r2SCAN-L gives cubic cesium potassium yttrium bromide (Cs2KYBr6) (space group Fm-3m, No. 225) (remark: doubtful) a CBM effective mass of 1.51 mₑ.
HSE gives triclinic Ag2MgSiTe3S (space group P1, No. 1) a CBM effective mass of 0.18 mₑ.
r2SCAN+D3(BJ) predicts that triclinic C7H5Br2NO2 (space group P-1, No. 2) (remark: doubtful) has a CBM effective mass of 5.62 mₑ.
In the lab, Ar (solid, Fm-3m) at ambient pressure shows an electron mass of 0.45 m_e (from Wannier series of methyl iodide impurity, impurity absorption spectra). HSE06+D3 predicts that fcc Ar (space group Fm-3m, No. 225) (pressure: 4.5 GPa) has a CBM effective mass of 0.48 mₑ.
HSE06+D3(BJ) gives triclinic C4H5BrClN3 (space group P-1, No. 2) a CBM effective mass of 3.45 mₑ.
GGA-PBEsol predicts that PbHfSiO5 (space group C2/c) (-0.75% biaxial strain in the (100) plane) (remark: doubtful) has a CBM effective mass of 1.38 mₑ.
r²SCAN gives monoclinic sodium lutetium niobium oxide (NaLu2NbO6) (space group P21/c, No. 14) a CBM effective mass of 1.62 mₑ.
HSE predicts that monoclinic AlLiSiGeO6 (space group P2, No. 3) ((010) plane strained biaxially by +0.5%) has a CBM effective mass of 0.51 mₑ.
When unstrained SnS (Pnma) is measured, the electron mass is 0.45 m_e (density-of-states, approximate). optB88-vdW gives TlI-type SnS ((010) plane strained biaxially by +2%) (remark: doubtful) a CBM effective mass of 0.15 mₑ.
r²SCAN predicts that monoclinic C14H10Br2 (space group P21/c, No. 14) (pressure: 0.5 GPa) has a CBM effective mass of 2.72 mₑ.
vdW-DF-cx gives cubic AgBC4N4 (space group P-43m, No. 215) (pressure: 3 GPa) a CBM effective mass of 2.82 mₑ.
GGA-PBEsol predicts that monoclinic BiKSTe (space group Cm, No. 8) has a CBM effective mass of 0.43 mₑ.
MVS gives trigonal La2STeH2 (space group P-3m1, No. 164) (+1% uniaxial deformation along [1-100]) a CBM effective mass of 0.40 mₑ.
GGA-PBEsol gives Be4Zn2Se5Te (space group P3m1) a CBM effective mass of 0.20 mₑ.
r²SCAN predicts that orthorhombic zirconium oxide (ZrO2) (space group Pca21, No. 29) (shear strain of +3% between the [010] and [100] directions) (remark: doubtful) has a CBM effective mass of 1.87 mₑ.
GGA-PBEsol predicts that tetragonal silver zinc niobium oxide (AgZnNbO4) (space group I-4, No. 82) ((001) plane strained biaxially by +0.75%) has a CBM effective mass of 0.61 mₑ.
TASK gives CdAlNO (space group Pmc21) a CBM effective mass of 0.28 mₑ.
r2SCAN+D4 predicts that triclinic C6H8B2O4 (space group P-1, No. 2) ((010) plane strained biaxially by -1.2%) has a CBM effective mass of 1.85 mₑ.
HLE16 gives rhombohedral magnesium indium cadmium chloride (MgIn2CdCl6) (space group R3, No. 146) a CBM effective mass of 0.60 mₑ.
LDA predicts that cubic GeH4 (space group I-43m, No. 217) has a CBM effective mass of 0.91 mₑ.
M11-L gives beta-CuCNS (space group R3m, No. 160) (+1.6% uniaxial deformation along [11-20]) a CBM effective mass of 0.55 mₑ.
rev-vdW-DF2 predicts that NbF5 (space group P4/n) has a CBM effective mass of 3.24 mₑ.
r²SCAN gives BaCaTi2O6 (space group Amm2) a CBM effective mass of 0.73 mₑ.
r²SCAN gives rhombohedral SnGe4S3Te2 (space group R3m, No. 160) ((0001) plane strained biaxially by +1.6%) a CBM effective mass of 0.27 mₑ.
TM predicts that SrO2 (space group Pa-3) has a CBM effective mass of 1.89 mₑ.
In experiments on CdSe (F-43m), the electron mass is 0.119 m_e (film, doped, 10.5 nm, 4.2 K, cyclotron resonance). GLLB-SC predicts that zinc-blende CdSe (space group F-43m) (+0.75% uniaxial strain along [111]) has a CBM effective mass of 0.09 mₑ.
r2SCAN+rVV10 gives monoclinic Ge2ZrF8 (space group C2/m, No. 12) (remark: doubtful) a CBM effective mass of 1.74 mₑ.
r2SCAN+rVV10 predicts that monoclinic C3H9ClSi (space group P21/m, No. 11) (pressure: 1 GPa) has a CBM effective mass of 0.54 mₑ.
MS2 predicts that tetragonal tungsten molybdenum oxide (W3MoO12) (space group I4mm, No. 107) (remark: doubtful: the result may have an error that comes from the set-up or the analysis) has a CBM effective mass of 0.25 mₑ.
GGA-PBEsol gives monoclinic sodium manganese bismuth oxide (Na3Mn2BiO6) (space group C2, No. 5) ((001) plane strained biaxially by +2.25%) a CBM effective mass of 1.43 mₑ.
r²SCAN predicts that monoclinic AlBiPAs (space group Cm, No. 8) (remark: doubtful: the gap is so narrow that the bands may be inverted) has a CBM effective mass of 0.52 mₑ.
r²SCAN gives B2 SrS a CBM effective mass of 0.38 mₑ.